DFT results

| Crystal | Symmetry | Case | Method | Remark | Result | experiment |
|---|---|---|---|---|---|---|
| Hg4CdTeSe4 | I-4m2 | - | HSE06 | - | density 7.39 g/cm³; energy above competing phases 9 meV/atom | - |
| Zn4SeS3 | R3m | - | r2SCAN | - | density 4.46 g/cm³; energy above competing phases 10 meV/atom; cohesive energy 3.10 eV/atom | - |
| Tb2Ni2In | Cmmm | - | r2SCAN | - | bulk modulus 85 GPa | - |
| ZrNi4Sn | F-43m | no spin | r2SCAN | - | energy of formation -0.4 eV per atom | - |
| CrPSe4 | C2/m | scheme: MBD-FI, parts: layers | HSE06 without dispersion (on r2SCAN+rVV10's structures) | - | exfoliation energy in HSE06 without a dispersion term -2.0 meV/Å² | - |
| CaV2O4 | Fddd | - | r2SCAN+U | - | largest atomic moment 1.55 μB; magnetisation 0.00 T; lead of parallel spins over the best other order -2 meV per magnetic atom | CaV2O4 (low-temperature monoclinic distorted CaFe2O4 type, P21/c): ordered moment = 1.3 μB (single crystal, for V, 4.2 K, zero-field 51V NMR) |
| Li3BaMnN3 | R-3 | neutral missing N atom, N-rich conditions | r2SCAN | - | defect formation energy 2.2 eV | - |
| Hg3ZnSe4 | I-42m | C interstitial | r2SCAN+rVV10 | - | binding energy of one added C atom -4.58 eV; volume that one added C atom takes up 2.7 Å³; change of the cell's net moment with one C atom added 0.00 μB | - |
| Cd4ZnTe5 | I-4 | - | HSE06 | - | calculated least direct gap 1.68 eV; calculated band gap with spin-orbit coupling 1.38 eV | Cd0.8Zn0.2Te (alloy, F-43m): optical gap = 1.57 eV (300 K, transmission cut-on energy, optical transmission); Cd4ZnTe5 (alloy, F-43m): band gap = 1.57 eV (300 K, optical transmission cut-on) |
| LuTaN2 | P6_3/mmc | - | HSE06 | - | calculated band gap 0.1 eV | - |
| Fe2Co5 | C2/m | (401) facet | r2SCAN | on (401) | barrier to splitting gaseous H2 in r2SCAN 0 eV | - |
| B19 MoRh | - | (100) facet, slab: large | r2SCAN | - | adsorption energy of S by r2SCAN -2.808 eV | - |
| Y3VO6 | Cmc2_1 | element: O | r2SCAN+U | - | energy of a vacancy of O in a face 6.03 eV | - |
| Pb5Ti5O14 | P1 | - | PBEsol | - | volume 13 Å³ per atom | - |
| Ba2SiS4 (barium thiosilicate) | P2_1/m | - | r2SCAN+rVV10 | - | volume 27 Å³ per atom | - |
| Ga(NO2)(NO3)4 | I-4 | - | HSE06+D3 | - | net moment 0.0 μB per atom | - |
| In4As3P | Pmm2 | Na interstitial | a hydrogen-like model (on r2SCAN+rVV10's band mass) | a hydrogen-like estimate | defect's donor level, below the conduction-band bottom 0.00 eV; defect's deepest level, from the nearer band edge 0.00 eV | - |
| Li4Fe3Ti3Nb2O16 | P1 | - | r2SCAN | - | energy of formation -2.6 eV per atom | - |
| α-lithium metaaluminate | R-3m | - | HSE06+D3 | - | volume 8 Å³ per atom | LiAlO2 (P41212): volume = 10.43 Å³/atom (345 K, diffraction) |
| MoCo2B4 | Immm | - | r2SCAN | - | density 7.53 g/cm³; energy above competing phases 12 meV/atom; cohesive energy 6.04 eV/atom; states at Fermi level 0.26 per eV per atom | - |
| ScPt2Si | Cmcm | - | r2SCAN+rVV10 | - | density 12.21 g/cm³; energy above competing phases -5 meV/atom; cohesive energy 6.50 eV/atom; states at Fermi level 0.24 per eV per atom | - |
| Ca2Pd2Ga | C2/c | neutral missing Ca atom | r2SCAN | - | change of the net moment by a vacancy 0.00 μB | - |
| LiCaAs | Pnma | interstitial H | the study of a defect (r2SCAN+rVV10, against HSE06's band edges) | - | defect's formation energy in mid-gap, under the growth that favours it 1.11 eV | - |
| BaCu2As2 | I4/mmm | - | r2SCAN | - | net moment 0.0 μB per atom | - |